Calculated properties

Compound	Space group	Case	measured	Theory	Remark	Result
tetragonal ordered Mg0.5Zn0.5Te	P-4m2, tetragonal	+0.5% (001) biaxial strain	-	HSE06	-	calculated band gap 2.47 eV
6H-SiC	-	-	electron mass 0.69 m_e (6H)	PBE+D3(BJ)	-	electron band mass 0.49 m_e
rhombohedral Au5Sn	R32, rhombohedral	-	a = 5.092, c = 14.333 Å (diffraction), density 16300 kg/m³ (ζ')	PBEsol	-	cell length a 5.067 Å; cell length c 14.47 Å; density 17.08 g cm⁻³; mean distance to the closest neighbouring atom 2.894 Å; minimum first-shell distance around Sn 2.926 Å; maximum first-shell bond length around tin 2.953 Å
hexagonal LiBaBi	P63/mmc, hexagonal	-	-	MS2	-	average volume per atom 32.9 Å3/atom
tetragonal Al2BP3	I-4m2, tetragonal	under uniaxial strain of +1% in the [100] direction	-	PBEsol	-	cell length c 15.95 Å; density 2.517 g cm⁻³; mean distance to the closest neighbouring atom 2.204 Å; minimum first-shell distance around B 2.087 Å; maximum first-shell bond length around boron 2.102 Å; average lateral strain -0.207 %
cubic TiNi2Pt	Fm-3m, cubic	-	-	EAM (force field)	doubtful: the cell is unstable against strain in DFT	stiffness matrix element C11 147.1 GPa; stiffness matrix element C12 154.8 GPa; stiffness matrix element C44 87.66 GPa
tetragonal ordered Ta0.5Nb0.5P	P4/mmm, tetragonal	-	-	PET-OMAD-S (machine-learned potential)	-	bulk modulus B0 189 GPa
delafossite CuRhO2	R-3m, rhombohedral	-0.8% (0001) biaxial strain	unstrained CuRhO2 (R-3m): volume 11.71 Å³/atom (diffraction)	r2SCAN	-	average volume per atom 11.6 Å3/atom
BaMg2Sb2	P-3m1	at 4.5 GPa	-	LAK	-	electron band mass 0.35 m_e
rocksalt LiCl	-	4 GPa	LiCl (Fm-3m) at ambient pressure: volume 17.00 Å³/atom (diffraction)	PBE	-	average volume per atom 15.4 Å3/atom
hexagonal ordered Ta0.5Nb0.5C	P-6m2, hexagonal	-	-	PET-OMat-S (machine-learned potential)	-	stiffness matrix element C44 118.7 GPa; Poisson's ratio (Hill) 0.385
trigonal CaMg2Sb2	P-3m1, trigonal	-	-	HSE06@PBE	-	calculated Eg (direct) 1.991 eV
hexagonal VNb2CN2	P-6m2, hexagonal	-	-	PBEsol	-	stiffness matrix element C33 833.2 GPa; stiffness matrix element C44 171.3 GPa; direction-averaged Drude plasma frequency 3.727 eV; in-plane Drude plasma frequency 4.406 eV; directionally averaged resistivity–mean free path product 14.64 10⁻¹⁶ Ω m²; ρ0λ within the basal plane 10.66 10⁻¹⁶ Ω m²
fcc Cu	-	under uniaxial strain of +2% in the [111] direction	unstrained Cu (Fm-3m): plasma energy 8.76 eV (Drude fit to optical data), plasma energy 8.8 eV (Drude fit to optical data), plasma energy 8.8 eV (by fitting optical data)	PBE+D3	-	D(E) averaged from about 0.2 eV below to about 0.2 eV above EF 0.294 states/eV per atom; Fermi velocity averaged over the Fermi surface 11.04 10⁵ m/s; direction-averaged Drude plasma frequency 9.095 eV; in-plane Drude plasma frequency 9.108 eV; ħω_p,c 9.069 eV; directionally averaged resistivity–mean free path product 6.596 10⁻¹⁶ Ω m²
anti-NiAs-type NbN	-	+2% (0001) biaxial strain	NbN (Fm-3m): plasma energy 10.6 eV (film, ellipsometry), plasma energy 7.17 eV (film, 295 K, Drude-Lorentz fit to published optical spectra), plasma energy 9.15 eV (film, Drude-Lorentz fit to a published dielectric function)	PBEsol	-	D(E) averaged from about 0.2 eV below to about 0.2 eV above EF 0.238 states/eV per atom; Fermi velocity averaged over the Fermi surface 4.776 10⁵ m/s; direction-averaged Drude plasma frequency 3.714 eV; in-plane Drude plasma frequency 3.462 eV; ħω_p,c 4.173 eV; directionally averaged resistivity–mean free path product 18.46 10⁻¹⁶ Ω m²
tetragonal CaRh2P2	I4/mmm, tetragonal	-	-	PBEsol	-	e-ph resistivity at 300 K (I ∥ ab) 86.95 μΩ-cm; c-axis resistivity due to electron-phonon scattering at 300 K 31.97 μΩ-cm; electron-phonon coupling constant λ 0.508; electron mean free path at 300 K 5.329 nm